DFT-PBEsol gives Hf₂Ag (space group I4/mmm, No. 139) (at 3 gigapascals) (remark: without LO-TO splitting) a top optical phonon of 166 cm⁻¹.

r2SCAN+D3(BJ)-ATM predicts that rock salt MgS (at 5 gigapascals) (remark: without LO-TO splitting) has a top optical phonon of 285 cm⁻¹. Experiment gives MgS (Fm-3m) at ambient pressure a highest zone-centre phonon of 240 cm⁻¹ (infrared spectroscopy).

PBE+D3(BJ) predicts that MgSnO₂ (space group I4mm, No. 107) (remark: without LO-TO splitting) has a top optical phonon of 570 cm⁻¹.

MACE-MPA-0+D3(BJ) (machine-learned potential) predicts that hexagonal HgO (+0.75% biaxial strain parallel to (0001)) (remark: without LO-TO splitting) has a top optical phonon of 554 cm⁻¹.

MACE-MPA-0 (machine-learned potential) predicts that Hf₂MoTiO₈ (space group Pm, No. 6) (remark: not the ground state; without LO-TO splitting) has a top optical phonon of 658 cm⁻¹.

PBEsol+D3(BJ)-ATM predicts that B3 BeS (-1% [001] uniaxial strain) (remark: without LO-TO splitting) has a top optical phonon of 599 cm⁻¹.

DFT-PBEsol predicts that Li2SnN2 (space group P-3m1) (+1% uniaxial strain along [0001]) (remark: without LO-TO splitting) has a top optical phonon of 573 cm⁻¹.

PET-MAD-S 1.6 (machine-learned potential) gives ordered BiTe₀.₂₅Se₀.₇₅ (space group R3̄m, No. 166) (remark: without LO-TO splitting) a top optical phonon of 133 cm⁻¹.

DFT-PBE gives TiGeO4 (space group P-421m) (on the lattice of SnGeO4) (remark: without LO-TO splitting) a top optical phonon of 684 cm⁻¹.

MACE-MPA-0 (machine-learned potential) predicts that Au₃In (space group Pm3̄m, No. 221) (remark: without LO-TO splitting) has a top optical phonon of 121 cm⁻¹.

SevenNet-l3i5 (machine-learned potential) predicts that Ti₃AlO₆ (space group R3, No. 146) (remark: without LO-TO splitting) has a top optical phonon of 605 cm⁻¹.

SevenNet-0 (machine-learned potential) gives CrMnZnAl9 (space group P-6m2) (remark: without LO-TO splitting) a top optical phonon of 365 cm⁻¹.

vdW-DF-cx gives NaBiS₂ (space group R3̄m, No. 166) (remark: without LO-TO splitting) a top optical phonon of 253 cm⁻¹.

DFT-PBE gives rutile TiO₂ (space group P4₂/mnm, No. 136) (at 5 gigapascals) (remark: without LO-TO splitting) a top optical phonon of 796 cm⁻¹. In experiments on TiO2 (rutile, P42/mnm) at ambient pressure, the highest zone-centre phonon is 826 cm⁻¹ (single crystal, B2g mode).

PET-OMat-S (machine-learned potential) predicts that PtPdSi₂ (space group P4/mmm, No. 123) (remark: without LO-TO splitting) has a top optical phonon of 302 cm⁻¹.

DFT-PBE gives HfB₂ (space group P6/mmm, No. 191) (lattice fixed to that of TaB₂) (remark: without LO-TO splitting) a top optical phonon of 849 cm⁻¹.

DFT-r2SCAN predicts that In₆PAs₅ (space group P3m1, No. 156) (-2.4% biaxial strain parallel to (0001)) (remark: without LO-TO splitting) has a top optical phonon of 324 cm⁻¹.

DFT (LDA) gives cubic BaZrO₃ (space group Pm3̄m, No. 221) (ε = +2.4% along [111], all other strain components zero) (remark: without LO-TO splitting) a top optical phonon of 501 cm⁻¹. Experimentally, unstrained BaZrO3 (cubic perovskite, Pm-3m) has a highest zone-centre phonon of 520 cm⁻¹ (ceramic, IR spectroscopy).

PBEsol+D3(BJ) gives ordered Sn₀.₅Ge₀.₅O₂ (space group Cmmm, No. 65) (-1% biaxial strain parallel to (001)) (remark: without LO-TO splitting) a top optical phonon of 800 cm⁻¹.

DFT-PBEsol predicts that rock salt ScN (space group Fm3̄m, No. 225) (+0.8% biaxial strain parallel to (001)) (remark: without LO-TO splitting) has a top optical phonon of 320 cm⁻¹. Experiment gives ScN (Fm-3m) a highest zone-centre phonon of 340.7 cm⁻¹ (film, spectroscopic ellipsometry).

PBE+D3(BJ) gives wurtzite InN (remark: without LO-TO splitting) a top optical phonon of 541 cm⁻¹. When InN (F-43m) is measured, the highest zone-centre phonon is 457 cm⁻¹ (film, Raman scattering).

DFT-PBEsol predicts that chalcopyrite AgInSe₂ (+2% biaxial strain parallel to (001)) (remark: without LO-TO splitting) has a top optical phonon of 203 cm⁻¹. As measured, unstrained AgInSe2 (I-42d) has a highest zone-centre phonon of 219 cm⁻¹ (single crystal, polarised far-infrared reflectivity at room temperature).

DFT-PBE gives ordered Mg₀.₅Hg₀.₅Se (space group P3m1, No. 156) (remark: without LO-TO splitting) a top optical phonon of 255 cm⁻¹.

PBE+D3(BJ) predicts that GaBNAs (space group P6̄m2, No. 187) (ε = +2% along [112̄0], all other strain components zero) (remark: without LO-TO splitting) has a top optical phonon of 885 cm⁻¹.

DFT-PBEsol predicts that wurtzite Si₀.₅Ge₀.₅ (+2.4% biaxial strain parallel to (0001)) (remark: without LO-TO splitting) has a top optical phonon of 393 cm⁻¹. When Si0.5Ge0.5 (diamond-type random alloy, Fd-3m) is measured, the highest zone-centre phonon is 490 cm⁻¹ (film, 300 K, Raman scattering).

DFT-PBE predicts that cubic perovskite SrTiO₃ (remark: without LO-TO splitting) has a top optical phonon of 509 cm⁻¹. Experiment gives it a highest zone-centre phonon of 544 cm⁻¹ (cubic perovskite, single crystal, 300 K, infrared ellipsometry).

PET-OMat-S (machine-learned potential) gives ZrMo₃Fe₃Si₆ (space group Cmm2, No. 35) (remark: not the ground state; without LO-TO splitting) a top optical phonon of 452 cm⁻¹.

DFT-PBEsol predicts that Ba₂ZrSnO₆ (space group P4/mmm, No. 123) (-0.5% biaxial strain parallel to (001)) (remark: without LO-TO splitting) has a top optical phonon of 699 cm⁻¹.

DFT-PBE gives ordered GeS₀.₅Se₀.₅ (space group P4/mmm, No. 123) (remark: without LO-TO splitting) a top optical phonon of 122 cm⁻¹.

PET-OMat-S (machine-learned potential) predicts that RuMn₃Te₈ (space group R3̄, No. 148) (remark: without LO-TO splitting) has a top optical phonon of 302 cm⁻¹.

DFT-PBEsol predicts that YSc₂AlN₄ (space group I4/mmm, No. 139) (remark: without LO-TO splitting) has a top optical phonon of 538 cm⁻¹.

DFT (LDA) predicts that Be12Pt (space group I4/mmm) (remark: doubtful; without LO-TO splitting) has a top optical phonon of 956 cm⁻¹.